First-principles data

RuIrO4 (space group P21/c, #14) by MACE-MPA-0 (machine-learned potential) → volume 10 Å³ per atom
ZnSnO3 (zinc metastannate) (space group R32, #155) by PBE+D3 → hole mass (harmonic mean over directions) 1.796 m_e
RbNiBO3 (space group P212121, #19) by r2SCAN → net moment 0.0 μB per atom
SnSi5C6 (space group P3m1, #156), -1.5% (0001) biaxial strain by PBE → mean electron mass 0.43 electron masses
CdHgS2 (space group P3m1, #156), -1.2% (10-10) biaxial strain by PET-OMAD-S (machine-learned potential) (remark: without LO-TO splitting) → top optical phonon 295 cm⁻¹
GaAl5P5Sb (space group Cm, #8) by HSE06@PBE → calculated band gap 1.4 eV
GeSi2N4 (space group P21/m), -1% biaxial strain in the (010) plane by PBEsol → longest distance from Si to its first shell of neighbours 1.749 Å
MnCoPb (space group F-43m, #216) by MS2 → net moment 1.9 μB per atom
TiAl (space group R-3m) by r2SCAN → energy of formation -0.2 eV per atom [measured: TiAl (δ): formation enthalpy -73.9 kJ/mol, or -0.383 eV/atom]
Ni3Sb (space group Pm-3m) by MACE-MPA-0 (machine-learned potential) → energy relative to the Pmmn structure 7.31 meV/atom
WMo3 (space group C2/m, #12), -1.5% (010) biaxial strain by EAM (force field) → energy relative to the unstrained cell 11.33 meV/atom, mean in-plane stress, positive in tension -7.873 GPa
Na2CO3 (space group C2/m), +1% biaxial strain in the (010) plane by HSE06@PBE → calculated band gap 6.0 eV
LuScO3 (space group P2/m) by PBE → calculated band gap 3.7 eV
Ba2Zr7O16 (space group R-3) by PBEsol (remark: doubtful) → mean electron mass 1.82 electron masses
h-magnesia (space group P63/mmc, #194), at 4 GPa by rigid-ion Morse (force field) (remark: without LO-TO splitting) → top optical phonon 638 cm⁻¹ [measured: MgO (rocksalt, Fm-3m) at ambient pressure: highest zone-centre phonon 396 cm⁻¹ (single crystal, 300 K, infrared spectroscopic ellipsometry)]
ZrTiO4 (space group Pmn21), -1.6% biaxial strain in the (010) plane by PBEsol → lattice constant a 3.830 Å, lattice constant b 6.313 Å, lattice constant c 9.117 Å, density 3.060 g/cm³, mean distance to the nearest neighbour 1.875 Å, shortest distance from Ti to its first shell of neighbours 1.774 Å [measured: unstrained ZrTiO4 (orthorhombic, Pbcn): density 5.15 g/cm³ (theoretical density from unit cell)]